compound, symmetry, lab value, functional, result
KTl₃V₂Cl₉, "C2/m, no. 12", -, r2SCAN+U+rVV10, electron density of states mass 8.8 m_e; effective density of conduction states at 300 K 6.5e+20 per cm³; distance to the next conduction band of its spin 2.04 eV; hole mass 12 m_e; hole density of states mass 8.0 m_e; effective density of valence states at 300 K 5.7e+20 per cm³
C₁₇H₁₂F₁₂N₁₂, "I-4, no. 82", -, r2SCAN+rVV10, electron density of states mass 17 m_e; effective density of conduction states at 300 K 1.8e+21 per cm³; distance to the next conduction band 0.14 eV; hole mass 32 m_e; hole density of states mass 16 m_e; effective density of valence states at 300 K 1.6e+21 per cm³
CaHI, "P4/nmm, no. 129", -, r2SCAN+rVV10, electron density of states mass 0.84 m_e; effective density of conduction states at 300 K 1.9e+19 per cm³; distance to the next conduction band 0.00 eV; hole mass 0.74 m_e; hole density of states mass 1.1 m_e; effective density of valence states at 300 K 2.9e+19 per cm³
Sr₂HfO₄, "I4₁/acd, no. 142", -, DFT-r2SCAN, electron density of states mass 0.43 m_e; effective density of conduction states at 300 K 7.1e+18 per cm³; distance to the next conduction band 0.10 eV; hole mass 4.4 m_e; hole density of states mass 10 m_e; effective density of valence states at 300 K 8.1e+20 per cm³
Tl₂SnAs₂O₆, "P-3m1, no. 164", -, r2SCAN+rVV10, electron density of states mass 2.0 m_e; effective density of conduction states at 300 K 7e+19 per cm³; distance to the next conduction band 0.99 eV; hole mass 1.6 m_e; hole density of states mass 8.7 m_e; effective density of valence states at 300 K 6.5e+20 per cm³
EuMg₂Bi₂, "P-3m1, no. 164", "hole mass = 0.32 m_e (single crystal, density-of-states mass from room-temperature Seebeck and Hall data)", r2SCAN+rVV10, electron density of states mass 1.4 m_e; effective density of conduction states at 300 K 4.3e+19 per cm³; distance to the next conduction band of its spin 0.27 eV; hole mass 1.7 m_e; hole density of states mass 2.4 m_e; effective density of valence states at 300 K 9.3e+19 per cm³
Li₂Cu₃(SeO₃)₂(SeO₄)₂, "C2/c, no. 15", -, DFT-r2SCAN, electron density of states mass 15 m_e; effective density of conduction states at 300 K 1.4e+21 per cm³; distance to the next conduction band of its spin 0.00 eV; hole mass 3.6 m_e; hole density of states mass 6.7 m_e; effective density of valence states at 300 K 4.4e+20 per cm³
CsSnF₅, "P4/mmm, no. 123", -, DFT-r2SCAN, electron density of states mass 0.73 m_e; effective density of conduction states at 300 K 1.5e+19 per cm³; distance to the next conduction band 3.21 eV; hole mass 6.4 m_e; hole density of states mass 11 m_e; effective density of valence states at 300 K 9.2e+20 per cm³
Rb₂Sn₂SeS₂, "C2/m, no. 12", -, r2SCAN+rVV10, electron density of states mass 1.7 m_e; effective density of conduction states at 300 K 5.5e+19 per cm³; distance to the next conduction band 1.42 eV; hole mass 0.63 m_e; hole density of states mass 1.1 m_e; effective density of valence states at 300 K 2.7e+19 per cm³
RbTiSbO₄, "P2₁/m, no. 11", -, DFT-r2SCAN, electron density of states mass 3.2 m_e; effective density of conduction states at 300 K 1.4e+20 per cm³; distance to the next conduction band 0.56 eV; hole mass 1.9 m_e; hole density of states mass 2.3 m_e; effective density of valence states at 300 K 8.6e+19 per cm³
AlSb, "P4₂/mnm, no. 136", AlSb (F-43m): hole mass = 0.4 m_e (mean value), r2SCAN+rVV10, electron density of states mass 0.39 m_e; effective density of conduction states at 300 K 6e+18 per cm³; distance to the next conduction band 0.00 eV; hole mass 0.46 m_e; hole density of states mass 1.1 m_e; effective density of valence states at 300 K 3.1e+19 per cm³
Rb₂ZnMnF₆, "Fm-3m, no. 225", -, r2SCAN+U, electron density of states mass 0.48 m_e; effective density of conduction states at 300 K 8.4e+18 per cm³; distance to the next conduction band of its spin 1.58 eV; hole mass 1.6 m_e; hole density of states mass 3.1 m_e; effective density of valence states at 300 K 1.4e+20 per cm³
C₁₂H₁₀Br₂, "C2/c, no. 15", -, r2SCAN+rVV10, electron density of states mass 3.9 m_e; effective density of conduction states at 300 K 2e+20 per cm³; distance to the next conduction band 0.00 eV; hole mass 8.9 m_e; hole density of states mass 14 m_e; effective density of valence states at 300 K 1.3e+21 per cm³
C₁₀H₁₂MnN₂O₈S₂, "P2₁/c, no. 14", -, r2SCAN+rVV10, electron density of states mass 5.4 m_e; effective density of conduction states at 300 K 3.2e+20 per cm³; distance to the next conduction band of its spin 0.00 eV; distance to the conduction bottom of the other spin 0.12 eV; hole mass 28 m_e; hole density of states mass 9.6 m_e
K3Sm2ErS6, C2/m, -, r2SCAN+rVV10, electron density of states mass 1.4 m_e; effective density of conduction states at 300 K 4.1e+19 per cm³; distance to the next conduction band 0.46 eV; hole mass 0.89 m_e; hole density of states mass 1.7 m_e; effective density of valence states at 300 K 5.3e+19 per cm³
Mg2GaNbN4, Pmn21, -, DFT-r2SCAN, electron density of states mass 1.9 m_e; effective density of conduction states at 300 K 6.8e+19 per cm³; distance to the next conduction band 0.42 eV; hole mass 2.2 m_e; hole density of states mass 3.3 m_e; effective density of valence states at 300 K 1.5e+20 per cm³
Co₃Mn(PO₄)₄, "Pm, no. 6", -, r2SCAN+U, electron density of states mass 3.5 m_e; effective density of conduction states at 300 K 1.7e+20 per cm³; distance to the next conduction band of its spin 0.23 eV; hole mass 1.7 m_e; hole density of states mass 2.1 m_e; effective density of valence states at 300 K 7.9e+19 per cm³
Na4CoPd3O8, C2/m, -, r2SCAN+U, electron density of states mass 0.64 m_e; effective density of conduction states at 300 K 1.3e+19 per cm³; distance to the next conduction band of its spin 0.75 eV; distance to the conduction bottom of the other spin 0.59 eV; hole mass 2.6 m_e; hole density of states mass 2.4 m_e
Cs₂MgBr₄, "I4/mmm, no. 139", -, r2SCAN+rVV10, electron density of states mass 0.38 m_e; effective density of conduction states at 300 K 5.8e+18 per cm³; distance to the next conduction band 0.95 eV; hole mass 2.4 m_e; hole density of states mass 4.2 m_e; effective density of valence states at 300 K 2.2e+20 per cm³
Na₂AgPbF₈, "Cmmm, no. 65", -, DFT-r2SCAN, electron density of states mass 22 m_e; effective density of conduction states at 300 K 2.5e+21 per cm³; distance to the next conduction band of its spin 0.98 eV; hole mass 40 m_e; hole density of states mass 19 m_e; effective density of valence states at 300 K 2.1e+21 per cm³
Rb3PrNd2Te6, C2/m, -, r2SCAN+rVV10, electron density of states mass 1.3 m_e; effective density of conduction states at 300 K 3.7e+19 per cm³; distance to the next conduction band 0.21 eV; hole mass 0.55 m_e; hole density of states mass 1.1 m_e; effective density of valence states at 300 K 2.8e+19 per cm³
La2PdPtO6, C2/m, -, DFT-r2SCAN, electron density of states mass 1.4 m_e; effective density of conduction states at 300 K 4.2e+19 per cm³; distance to the next conduction band 1.49 eV; hole mass 1.7 m_e; hole density of states mass 1.7 m_e; effective density of valence states at 300 K 5.5e+19 per cm³
K2SrCu(NO2)6, Fmmm, -, DFT-r2SCAN, electron density of states mass 12 m_e; effective density of conduction states at 300 K 1.1e+21 per cm³; distance to the next conduction band of its spin 0.83 eV; hole mass 9.7 m_e; hole density of states mass 12 m_e; effective density of valence states at 300 K 1.1e+21 per cm³
NaAl2O2(PO4), C2/c, -, DFT-r2SCAN, electron density of states mass 0.48 m_e; effective density of conduction states at 300 K 8.4e+18 per cm³; distance to the next conduction band 2.99 eV; hole mass 13 m_e; hole density of states mass 9.9 m_e; effective density of valence states at 300 K 7.8e+20 per cm³